Mg3Zn2Te5 (space group I-4m2), +1.5% uniaxial strain along [001] by mBEEF -> cell volume per atom 31.9 Å3/atom
Cd2MgSe3 (space group Cmc2_1), under biaxial strain of +1% in the (001) plane by DFT-PBEsol -> cell volume per atom 27.7 Å3/atom
F6MgPd (space group Fm-3m) by DFT-PBEsol -> cell volume per atom 14.6 Å3/atom [experimental value: F6MgPd (R-3): volume 12.06 Å³/atom (diffraction)]
Cs2NaInI4 (space group P2/m), +2% biaxial strain in the (001) plane by DFT-PBEsol -> cell volume per atom 45.9 Å3/atom
Cl2KRb (space group R-3m) by DFT-PBEsol -> cell volume per atom 32.7 Å3/atom
Cu2ZnI4 (space group I-42m) by GFN1-xTB (tight binding) -> cell volume per atom 32.8 Å3/atom
Ag2GeHgTe4 (space group I-4), under biaxial strain of +1.5% in the (001) plane by DFT-HSE06 -> cell volume per atom 32.7 Å3/atom
MoAl2 (space group Pmmn) by HISS -> cell volume per atom 15.2 Å3/atom
LiBaSF (space group P4/nmm) by DFT-r2SCAN -> cell volume per atom 19.9 Å3/atom
Cl2O2S (space group Fdd2) by rVV10 -> cell volume per atom 20.9 Å3/atom
AuCl2Cs3 (space group I4/mmm) by DFT-r2SCAN -> cell volume per atom 44.5 Å3/atom
Ag4TiTe4 (space group I-42m) by BLYP -> cell volume per atom 33.1 Å3/atom
LaPtSb (space group P6_3mc) by AM05 -> cell volume per atom 24.7 Å3/atom
ScHfNO2 (space group I212121) by MACE-MPA-0 (machine-learned potential) -> cell volume per atom 12.4 Å3/atom
Al2Pd (space group Fm-3m), under biaxial strain of +1.2% in the (001) plane by MEAM (force field) -> cell volume per atom 15.8 Å3/atom
YGaTe2 (space group Amm2) by DFT (LDA) -> cell volume per atom 24.9 Å3/atom